Calculated properties

r2SCAN+D3(BJ) gives W2Mo2S7Se (P3m1) (-1.5% biaxial strain in the (0001) plane) a min. optical phonon freq. at Γ (imag. as negative) of 18.55 cm-1.
MACE-MPA-0 (machine-learned potential) gives orthorhombic Zn₄SSe₂Te (Pmm2, orthorhombic) a min. optical phonon freq. at Γ (imag. as negative) of 45.14 cm-1.
r2SCAN meta-GGA gives 4H-SiC (P63mc) a min. optical phonon freq. at Γ (imag. as negative) of 199.8 cm-1, a one-third of the trace of the high-frequency dielectric tensor of 6.620, a n_avg (long-wavelength limit, mean over directions) of 2.573 and a birefringence n_∥ − n_⊥ relative to the optic axis of 0.050. In experiments on SiC (P63mc), the electronic permittivity is 6.56 (4-layer polytype, in the basal plane, long-wavelength limit of Cauchy fit to measured indices) and the refractive index is 2.7 (4H, 298 K). In experiments on SiC (4-layer polytype, P63mc), the size of the birefringence is 0.0543 (doped, at 584 nm, interference fringes in a prism).
r2SCAN+rVV10 gives W2SeS2Te (Cm) (+1% uniaxial strain along [001], other dimensions held) a min. optical phonon freq. at Γ (imag. as negative) of 19.82 cm-1.
GGA-PBEsol gives monoclinic Cs₄Pt₂S₂TeSe (Cm, monoclinic) (external pressure of 4 GPa) a min. optical phonon freq. at Γ (imag. as negative) of 38.87 cm-1.
GGA-PBEsol gives monoclinic Mo₅W (C2/m, monoclinic) a min. optical phonon freq. at Γ (imag. as negative) of 132.6 cm-1.
r2SCAN meta-GGA predicts that tetragonal Rb₂CdF₂I₂ (I4/mmm, tetragonal) has a min. optical phonon freq. at Γ (imag. as negative) of 38.88 cm-1, a one-third of the trace of the high-frequency dielectric tensor of 3.103, a n_avg (long-wavelength limit, mean over directions) of 1.762 and a birefringence n_∥ − n_⊥ relative to the optic axis of 0.140.
GGA-PBEsol gives orthorhombic LaMoN₃ (Pmc2₁, orthorhombic) (remark: doubtful: it relaxed to a cell whose proportions differ from the given one's by over 8%) a min. optical phonon freq. at Γ (imag. as negative) of -149.4 cm-1, a one-third of the trace of the high-frequency dielectric tensor of 15.01 and a n_avg (long-wavelength limit, mean over directions) of 3.874.